Calculated properties

At the LDA level, CdI2-type manganese diiodide (at p = 8 GPa) (remark: not the ground state; without LO-TO splitting) shows a highest zone-center phonon of 224 cm-1. At the PET-MAD-S 1.6 (machine-learned potential) level, PdAu2In2Sb (space group P-4m2) (remark: without LO-TO splitting) shows a highest zone-center phonon of 159 cm-1. At the PW91 level, a 2D sheet of MoS2 (molybdenum(IV) sulfide) (uniaxial ε = +1.5% along the shortest lattice translation) (remark: without LO-TO splitting) shows a highest zone-center phonon of 453 cm-1. At the BLYP level, K2BrI (space group P4/mmm) (remark: without LO-TO splitting) shows a highest zone-center phonon of 117 cm-1. According to PBE, Pb2TiSnO6 (space group Pmm2) (remark: without LO-TO splitting) has a highest zone-center phonon of 702 cm-1. According to PBE, ordered LiZn0.5Cd0.5P (space group P-4m2) (+2% strain along the [100] axis, no transverse cell relaxation) (remark: without LO-TO splitting) has a highest zone-center phonon of 359 cm-1. At the LDA level, NiSi2 (space group Fm-3m) (remark: without LO-TO splitting) shows a highest zone-center phonon of 343 cm-1. According to PBEsol, B2 TiRu (space group Pm-3m) (remark: without LO-TO splitting) has a highest zone-center phonon of 231 cm-1. At the PBEsol level, In2NP (space group Pmc21) (under uniaxial strain of -1% in the [100] direction) (remark: without LO-TO splitting) shows a highest zone-center phonon of 513 cm-1. According to PBE+D3(BJ), AlN (aluminum nitride) (biaxially strained by -0.8% in the (10-10) plane) (remark: without LO-TO splitting) has a highest zone-center phonon of 735 cm-1. When AlN (F-43m) is measured, the highest zone-centre phonon is 646 cm⁻¹ (film, infrared spectroscopic ellipsometry). At the Stillinger-Weber (force field) level, Cd7SSe2Te4 (space group Cm) (remark: without LO-TO splitting) shows a highest zone-center phonon of 343 cm-1. According to r2SCAN, MgTiO3 (space group R-3) (on the lattice of MgSnO3) (remark: without LO-TO splitting) has a highest zone-center phonon of 653 cm-1. When unstrained MgTiO3 (R-3) is measured, the highest zone-centre phonon is 714 cm⁻¹ (powder, 293 K, Raman spectroscopy). According to PBEsol, ordered Sn0.5Ge0.5O2 (space group I41/a) (remark: without LO-TO splitting) has a highest zone-center phonon of 766 cm-1. According to PET-OMat-S (machine-learned potential), Ta2C (tantalum hemicarbide) (space group R-3m) (remark: without LO-TO splitting) has a highest zone-center phonon of 666 cm-1. At the PBEsol level, natrite (soda ash) (remark: without LO-TO splitting) shows a highest zone-center phonon of 1439 cm-1. Experiment gives Na2CO3 (C2/m) a highest zone-centre phonon of 1425 cm⁻¹ (film, 80 K, infrared absorption). According to optB88-vdW, RuAl2 (space group I4/mmm) (+1% (001) biaxial strain, out-of-plane dimension fixed) (remark: without LO-TO splitting) has a highest zone-center phonon of 433 cm-1. According to MACE-MPA-0 (machine-learned potential), WTiSi2 (space group Pmc21) (remark: doubtful: it relaxed to a cell whose proportions differ from the given one's by over 8%; without LO-TO splitting) has a highest zone-center phonon of 411 cm-1. According to PBEsol, B2 AuZn (space group Pm-3m) (remark: without LO-TO splitting) has a highest zone-center phonon of 143 cm-1. At the PET-MAD-S 1.6 (machine-learned potential) level, CdHgZn2S4 (space group Cm) (remark: without LO-TO splitting) shows a highest zone-center phonon of 326 cm-1. At the PBE level, ordered Sn0.75Si0.25O2 (space group Cmmm) (+3% strain along the [001] axis, no transverse cell relaxation) (remark: without LO-TO splitting) shows a highest zone-center phonon of 724 cm-1. According to MACE-MPA-0 (machine-learned potential), MgFe6Ga6 (space group P6/mmm) (remark: without LO-TO splitting) has a highest zone-center phonon of 276 cm-1. According to PBEsol, wurtzite InP (space group P63mc) (remark: without LO-TO splitting) has a highest zone-center phonon of 327 cm-1. In the lab, InP (zinc blende (B3), F-43m) shows a highest zone-centre phonon of 306.9 cm⁻¹ (confocal micro-Raman). According to PET-MAD-S 1.6 (machine-learned potential), ordered Ta2.5Nb0.5VC4 (space group P2/m) (remark: without LO-TO splitting) has a highest zone-center phonon of 704 cm-1. According to rev-vdW-DF2, BN (space group Fmm2) (at 3 GPa) (remark: without LO-TO splitting) has a highest zone-center phonon of 1356 cm-1. Measurements on BN (hexagonal, P63/mmc) at ambient pressure find a highest zone-centre phonon of 1370 cm⁻¹ (Lorentz oscillator parameters from literature infrared data). According to PBEsol, BaAuInAs2 (space group P3m1) (under uniaxial strain of +3% in the [0001] direction) (remark: without LO-TO splitting) has a highest zone-center phonon of 191 cm-1. According to SevenNet-0 (machine-learned potential), ZnSiO3 (zinc metasilicate) (space group Pnma) (remark: without LO-TO splitting) has a highest zone-center phonon of 837 cm-1. At the MACE-MPA-0 (machine-learned potential) level, HfAu2 (space group I4/mmm) (remark: without LO-TO splitting) shows a highest zone-center phonon of 149 cm-1. At the PBE level, ordered Sc0.5In0.5N (space group P4/mmm) (remark: without LO-TO splitting) shows a highest zone-center phonon of 492 cm-1. According to MACE-MPA-0+D3(BJ) (machine-learned potential), In2SiGeO7 (space group Cm) (remark: without LO-TO splitting) has a highest zone-center phonon of 1024 cm-1. At the SevenNet-0 (machine-learned potential) level, ordered In0.2Ga0.6Al0.2P (space group Imm2) (remark: without LO-TO splitting) shows a highest zone-center phonon of 392 cm-1. According to PET-OMAD-S (machine-learned potential), CdZnS2 (space group P-4m2) (remark: without LO-TO splitting) has a highest zone-center phonon of 304 cm-1. At the r2SCAN level, KCaCO3F (space group P-6m2) (remark: without LO-TO splitting) shows a highest zone-center phonon of 1475 cm-1.